Computed values

thallium zinc fluoride (Tl$_2$Zn$_3$F$_8$) in C2/m, monoclinic by a hybrid's calculation of manganese's light (HSE06 ΔSCF on r2SCAN+U's structure, scaled to measurement) -> energy of Mn²⁺'s emission 2.034 eV
Pt$_9$Ag$_{17}$Sn intermetallic in R3m, rhombohedral, (0001) surface plane by r2SCAN meta-GGA -> surface energy 0.97 J/m2